Simulation summary

gallium nitride (GaN), -3% [0001] uniaxial strain, lateral dimensions fixed by r2SCANh -> computed band gap 3.26 eV; vs measured: unstrained GaN (2H, P63mc): band gap 3.4 eV
AlScN2 [P-4m2, no. 115], under biaxial strain of -1% in the (001) plane by PBE -> computed band gap 2.18 eV
InNaSe2 [R-3m, no. 166] by PBE0@PBE -> computed band gap 2.52 eV
LiKSe [P4/nmm, no. 129], under biaxial strain of +0.75% in the (110) plane by HSE06 -> computed band gap 3.61 eV
Ga2PAs [R-3m, no. 166] by vdW-DF -> computed band gap 0.00 eV; vs measured: GaP0.5As0.5 (alloy, F-43m): band gap 2.05 eV
half-Heusler PdScSb by GW (G0W0 from PBE) -> computed band gap 0.47 eV; vs measured: band gap 0.23 eV
zinc-blende AlP [F-43m], +2% uniaxial strain along [111] by HSE06@PBE -> computed band gap 2.25 eV; vs measured: unstrained AlP (F-43m): band gap 2.5 eV
orthorhombic BaBr2 [Pnma] by LDA -> computed band gap 3.89 eV
cubic BAs [F-43m], +1.6% uniaxial strain along [001] by PBE -> computed band gap 1.09 eV; vs measured: unstrained BAs (zincblende, F-43m): band gap 1.82 eV
sodium molybdate (Na2MoO4) [Fd-3m, no. 227] by HSE06@PBE -> computed band gap 6.30 eV; vs measured: optical gap 4.57 eV (absorption edge from [F(R)hv]^2 plot, UV-Vis diffuse reflectance)
aluminum nitride (AlN), under biaxial strain of -0.75% in the (0001) plane by HSE06@PBE -> computed band gap 5.70 eV; vs measured: unstrained AlN (wurtzite, P63mc): band gap 6.23 eV
cubic magnesium stannide, under an applied pressure of 1 GPa by LDA -> computed band gap 0.00 eV; vs measured: Mg2Sn (Fm-3m) at ambient pressure: band gap 0.36 eV